BiF6Na (Fm-3m), neutral bismuth monovacancy, 32-atom supercell; r²SCAN; largest local spin magnetic moment μ_spin 0.772 Bohr magnetons
Te5Se (C2), (100) surface, 11.8 Å film; GGA-PBEsol; ⟨d_NN⟩ 2.739 Å; vertical distance between the film's topmost and bottommost nuclei 10.40 Å; shortest interatomic distance 2.620 Å
AsLiSe2 (C2/m), neutral lithium monovacancy, 32-atom supercell; GGA-PBEsol; average nearest-neighbor outward relaxation at the defect site 0.011 Å; largest host-atom relaxation distance 0.070 Å
ordered BiSI0.75Cl0.25 (Pm); PBE+D3(BJ); formation energy -0.68 eV atom⁻¹
tetragonal AgInSe2; LDA; volume 26.7 A^3/atom; vs measured: volume 27.00 Å³/atom (diffraction)
GeHf5N8 (R-3m); GGA-PBE; theoretical band gap 0.56 eV
La2O7Ti2 (Cmc21), niobium substituting for titanium (site 2 of 2), 1 of 8 replaced; AM05 (remark: doubtful: it includes the strain energy of another functional's geometry); ΔE_sub 1.91 eV
rutile O2V (100) surface (P42/mnm), 4.5 Å thick film; GGA-PBE (remark: doubtful: it includes the strain energy of another functional's geometry); surface energy 0.67 J m-2
Si3N4 (I41/amd); PW91; theoretical maximum gap around the Fermi energy 3.438 eV; theoretical energy gap between occupied and unoccupied states 3.438 eV; vs measured: Si3N4 (amorphous): band gap 5.0 eV (approximate value)
TaWC2 (P-6m2); GGA-PBEsol; theoretical band gap 0.00 eV
ordered W0.5Mo0.5S0.5Te1.5 (P3m1), aluminum substituting for molybdenum, 1 of 4 replaced; LDA (remark: doubtful: it includes the strain energy of another functional's geometry); ΔE_sub 1.85 eV
Sb2Se2Te (R-3m), neutral hydrogen interstitial, +1% biaxial epitaxial strain on (0001) (ordered-phase indexing), 35-atom simulation cell, elemental phases as reference; MACE-MPA-0+D3(BJ) (machine-learned potential); E_f 0.48 eV
Al12NbTa2W (Pmmm), neutral antisite tungsten on the tantalum sublattice, 32-atom supercell; GGA-PBE; density of electronic states g(E) within roughly 0.4 eV on either side of the Fermi level 0.292 states/eV per atom
ordered GaSe0.5S0.5 (P63mc), nanosheet, 1 ML; GGA-PBE (remark: doubtful); electron affinity (EA) 3.96 eV
ordered Ta0.5Nb0.5As0.5P0.5 (Imm2); PET-OMAD-S (machine-learned potential); arithmetic mean of the Voigt and Reuss shear moduli 92.35 GPa; Young's modulus (Voigt–Reuss–Hill average) 236.6 GPa
RhTe (P63/mmc), neutral N interstitial, 32-atom cell; GGA-PBEsol; density of electronic states g(E) within roughly 0.4 eV on either side of the Fermi level 0.612 states/eV per atom